DFT results

rutile WO2 by SOGGA -> volume 11 Å³/atom; vs measured: WO2 (P21/c): volume = 11.09 Å³/atom (diffraction)